Computed values

Crystal & Space group & Method & Volume [Å³ per atom] & lab value \\
\hline
cubic cesium tin iodide & Pm-3m & AM05 & 48.3 & CsSnI3 (Pnma): volume = 43.59 Å³/atom (300 K, diffraction) \\